DFT results

We ran DFT-PBE on F substituting for O (next to 2 Ti) in TiSiN2O (Cm) (25% F) and found that its calculated largest spacing between adjacent energy levels near the Fermi level is 1.989 eV and its calculated occupied-unoccupied gap is 0.000 eV. We ran DFT-PBE on a Hf dopant on an Y site (Hf_Y) (site 2 of 2) in monoclinic NbTaY2O8 (No. 5) (1 out of 4) and found that its calculated largest spacing between adjacent energy levels near the Fermi level is 3.391 eV and its calculated occupied-unoccupied gap is 0.000 eV. We ran HSE06@PBE on monoclinic SiGe3O8 (No. 5) and found that its calculated largest spacing between adjacent energy levels near the Fermi level is 5.764 eV and its calculated occupied-unoccupied gap is 5.764 eV. When tetragonal Zn4RbAs3 (No. 123) is calculated with HSEsol, the calculated largest spacing between adjacent energy levels near the Fermi level is 0.651 eV and the calculated occupied-unoccupied gap is 0.651 eV. In the lab, it shows a band gap of 0.58 eV (polycrystal, Arrhenius fit of intrinsic resistivity above 595 K). When a Te dopant on a Br site (Te_Br) in hexagonal Sn2RbAsBr2 (No. 187) (1 out of 8) is calculated with DFT-HSE06 (remark: doubtful), the calculated largest spacing between adjacent energy levels near the Fermi level is 0.291 eV, the M_tot per cell is 0.500 μB and the highest spin magnetic moment among all atomic sites is 0.061 μB. We ran DFT (LDA) on neutral antisite W on the Se sublattice (W_Se) (next to 1 Mo and 2 W) in a sheet of Mo2WS2Se4 (supercell of 27 atoms) and found that its calculated largest spacing between adjacent energy levels near the Fermi level is 0.775 eV and its calculated occupied-unoccupied gap is 0.000 eV. We ran DFT-HSE06 on a neutral Zr vacancy in ZrTiS4 (P-3m1) (24-atom cell) (remark: doubtful: the moment doesn't fit the electron count, so bands are partly filled on this k-mesh) and found that its calculated largest spacing between adjacent energy levels near the Fermi level is 0.222 eV, its calculated occupied-unoccupied gap is 0.000 eV, its M_tot per cell is 1 μB and its highest spin magnetic moment among all atomic sites is 0.119 μB. When a neutral In-on-Y antisite in YInGa2O6 (R3) (40-atom cell) is calculated with HSE06@PBE, the calculated largest spacing between adjacent energy levels near the Fermi level is 3.393 eV and the calculated occupied-unoccupied gap is 3.393 eV. We ran DFT-PBEsol on tetragonal SnHfGe2O8 (No. 82) and found that its calculated largest spacing between adjacent energy levels near the Fermi level is 2.394 eV and its calculated occupied-unoccupied gap is 2.394 eV. We ran DFT-PBEsol on a neutral Cl interstitial in La2NCl3 (Ibam) (24-atom cell) and found that its calculated largest spacing between adjacent energy levels near the Fermi level is 3.179 eV and its calculated occupied-unoccupied gap is 0.000 eV. We ran PBE0@PBE on Si substituting for Ge (site 1 of 2) in HfZrGe2O8 (I-4) (1 in 4) and found that its calculated largest spacing between adjacent energy levels near the Fermi level is 6.694 eV and its calculated occupied-unoccupied gap is 6.694 eV. We ran HSEsol on orthorhombic Al4PAs3 (No. 38) and found that its calculated largest spacing between adjacent energy levels near the Fermi level is 1.913 eV and its calculated occupied-unoccupied gap is 1.913 eV. When MgSc2Se4 (I41/amd) is calculated with DFT-PBE, the calculated largest spacing between adjacent energy levels near the Fermi level is 1.057 eV and the calculated occupied-unoccupied gap is 1.057 eV. Measurements on MgSc2Se4 (Fd-3m) find a band gap of 2.3 eV (powder, optical absorption). When trigonal Pb6S5Se (No. 164) is calculated with WC, the calculated largest spacing between adjacent energy levels near the Fermi level is 0.403 eV and the calculated occupied-unoccupied gap is 0.403 eV. We ran DFT-HSE06 on orthorhombic BiSrO2Cl (No. 63) and found that its calculated largest spacing between adjacent energy levels near the Fermi level is 4.510 eV and its calculated occupied-unoccupied gap is 4.510 eV. Measurements on BiSrO2Cl (Cmcm) find a band gap of 3.5 eV (powder). We ran rev-vdW-DF2 on neutral antisite Se on the Te sublattice (Se_Te) in trigonal W2S2SeTe (No. 156) (supercell of 24 atoms) and found that its calculated largest spacing between adjacent energy levels near the Fermi level is 0.571 eV and its calculated occupied-unoccupied gap is 0.571 eV.